Calculated properties

Task: estimate the PBE+D3(BJ) result for a H_i⁰ center in trigonal HfTe2 [P-3m1] (supercell of 27 atoms).
Answer: maximum host-atom displacement Δr_max 0.295 Å

Q: What does PBE+D3(BJ) give for trigonal SnGeSi [P3m1]?
A: The theoretical energy of the lowest unoccupied state relative to the highest occupied state is 0.000 eV.

Task: estimate the DFT (LDA) result for tetragonal GeSc2Te4 [I-4m2].
Answer: E_form -0.85 eV/atom

Q: What does DFT-PBEsol give for the MnP-type NiGe (100) surface (8.0 Å thick film)?
A: The electron work function is 4.71 eV.

Q: What does DFT-PBE give for the (001) surface of Ru [Fm-3m] (15.1 Å film)?
A: The theoretical electronic band gap is 0.00 eV.
Experiment gives bulk Ru (P63/mmc) a band gap of 0 eV (a metal, no gap).

Q: What does DFT-r2SCAN give for monoclinic InBN2 [Cm]?
A: The volume is 11.4 A^3/atom.

Task: estimate the WC result for a Vac_Pd⁰ center (next to 2 Li and 10 Pd) in cubic LiPd7 [Fm-3m] (32-atom cell, Pd-rich growth conditions) (remark: doubtful: it includes the strain energy of another functional's geometry).
Answer: E_f 1.62 eV

Task: estimate the PET-OMat-S (machine-learned potential) result for the layered hexagonal AlN (11-20) surface (9.9 Å thick film).
Answer: specific surface energy 2.01 J/m^2

Q: What does r²SCAN+D3(BJ) give for monoclinic TiPtSe2Te2 [Cm]?
A: The volume is 24.1 A^3/atom.

Task: estimate the DFT-PBE result for the rutile SnO2 (100) surface (12.1 Å thick film).
Answer: electron affinity χ 6.66 eV
When SnO2 (rutile, P42/mnm) is measured, the electron affinity is 4.5 eV (approximate, from conduction band minimum versus vacuum).

Task: estimate the DFT-PBE result for rhombohedral Pd3Ni4 [R-3m].
Answer: cell length a 2.659 Å and unit-cell parameter c 44.65 Å

Q: What does HSE06@PBE give for the rhombohedral BiAlO3 (11-20) surface [R3c] (8.0 Å thick film)?
A: The theoretical direct band gap is 3.388 eV.

Q: What does LAK give for rhombohedral RbKSn8P6O24 [R3]?
A: The E_form is -2.19 eV/atom.

Task: estimate the PBE+D3(BJ) result for trigonal Mg2Zn3CdSSe5 [P3m1] (remark: doubtful: it includes the strain energy of another functional's geometry).
Answer: formation energy referenced to the P3m1 phases of Mg2Zn4SSe5 and Mg2Cd4SSe5 14.57 meV atom⁻¹

Task: estimate the DFT-PBE result for tetragonal NaYAgIn [P4mm].
Answer: density of electronic states g(E) within roughly 0.2 eV on either side of the Fermi level 0.648 states/eV per atom

Q: What does DFT-PBE give for the (11-20) surface of MgSiN2 [P3m1] (4.7 Å film)?
A: The ⟨dNN⟩ is 1.774 Å, the extent of the slab's atomic coordinates along the surface normal is 3.531 Å and the shortest interatomic distance is 1.638 Å.